Simulation summary

Task: estimate the PBE+D3(BJ) result for Cd2SeTe (space group #160) (+1% biaxial strain in the (0001) plane).
Answer: volume 32 Å³ per atom

Q: What does r²SCAN give for Ba2InNbO6 (space group P4/mmm)?
A: The volume is 14 Å³ per atom.

Q: What does PBEsol give for W2ZnCdO8 (space group #3) (-3% biaxial strain in the (001) plane)?
A: The volume is 11 Å³ per atom.

Experimentally, C (R-3m) has a volume of 8.74 Å³/atom (diffraction).
Q: What does GFN1-xTB (tight binding) give for rhombohedral graphite (C) (space group #166)?
A: The volume is 9 Å³ per atom.

Q: What does r²SCAN give for VTi2HfSi8 (space group #6)?
A: The volume is 14 Å³ per atom.

Q: What does PBEsol give for Al2GaInO6 (space group #155) (R32 order with 100% unlike pairs)?
A: The volume is 10 Å³ per atom.

Task: estimate the SevenNet-l3i5 (machine-learned potential) result for NbZrN2 (space group #187) (+1.5% biaxial strain in the (0001) plane).
Answer: volume 12 Å³ per atom

Q: What does PBEsol give for PtNiPd2Ge4 (space group #6) (-1.5% biaxial strain in the (100) plane)?
A: The volume is 15 Å³ per atom.

Task: estimate the PBEsol result for Zn4GeSiO8 (space group I-4).
Answer: volume 12 Å³ per atom

Q: What does LDA give for PtPdFeMn (space group #25) (remark: not the ground state)?
A: The volume is 13 Å³ per atom.

Q: What does LDA give for SiC3 (space group #115) (+3% biaxial strain in the (001) plane)?
A: The volume is 8 Å³ per atom.

Q: What does PET-MAD-S 1.6 (machine-learned potential) give for Al4IrPt3 (space group #146) (-2% uniaxial strain along [0001])?
A: The volume is 14 Å³ per atom.

Q: What does PBE+U give for CrTiO3F2 (space group #63)?
A: The volume is 14 Å³ per atom.

Task: estimate the MACE-MPA-0 (machine-learned potential) result for Ru4GeSi3 (space group R3) (+4.5% uniaxial strain along [0001]).
Answer: volume 14 Å³ per atom

Q: What does PBE+U give for LiCaVO4 (space group Cmcm)?
A: The volume is 13 Å³ per atom.

Task: estimate the r²SCAN result for TaPb2ScO6 (space group #123) (started as P4/mmm).
Answer: volume 13 Å³ per atom

Task: estimate the SevenNet-0 (machine-learned potential) result for VP2 (space group #12).
Answer: volume 14 Å³ per atom

Q: What does PET-OMAD-S (machine-learned potential) give for SnLiSb (space group #36)?
A: The volume is 24 Å³ per atom.

Task: estimate the PET-MAD-S 1.6+D3(BJ) (machine-learned potential) result for HgGeSe2 (space group #31) (remark: doubtful: it relaxed to a cell whose proportions differ from the given one's by over 8%).
Answer: volume 25 Å³ per atom

Task: estimate the PBEsol result for ZnNi4Zr (space group #216) (+0.8% biaxial strain in the (110) plane).
Answer: volume 13 Å³ per atom

Q: What does PBE give for AlScN2 (space group #123)?
A: The volume is 10 Å³ per atom.

Task: estimate the LDA result for CuSn2Cd3O6 (space group #99).
Answer: volume 15 Å³ per atom

Q: What does PBE+D3(BJ) give for MgCdCl4 (space group #12)?
A: The volume is 24 Å³ per atom.

Q: What does PBE give for Rh2Mn2SbAs3 (space group #6)?
A: The volume is 16 Å³ per atom.

Q: What does PBE give for Hg5S4Se (space group R3m)?
A: The volume is 28 Å³ per atom.

Q: What does PBEsol give for Y3C2I (space group P-3m1)?
A: The volume is 20 Å³ per atom.

As measured, GeSe (Pnma) has a volume of 22.91 Å³/atom (diffraction).
Q: What does rev-vdW-DF2 give for alpha-GeSe?
A: The volume is 24 Å³ per atom.

Task: estimate the LDA result for In5PAs2Sb2 (space group R3m).
Answer: volume 30 Å³ per atom

Q: What does PET-OMAD-S (machine-learned potential) give for Ru5CoLu2B4 (space group #65)?
A: The volume is 12 Å³ per atom.

Q: What does PBE give for TaTiHf2Si4 (space group #47) (at 12 GPa)?
A: The volume is 15 Å³ per atom.

Task: estimate the AM05 result for LiFe2CuO6 (space group R32) (remark: not the ground state).
Answer: volume 9 Å³ per atom

Q: What does PET-OMat-S (machine-learned potential) give for Nb2TaHfN4 (space group #187) (P-6m2 order with 20% unlike pairs)?
A: The volume is 11 Å³ per atom.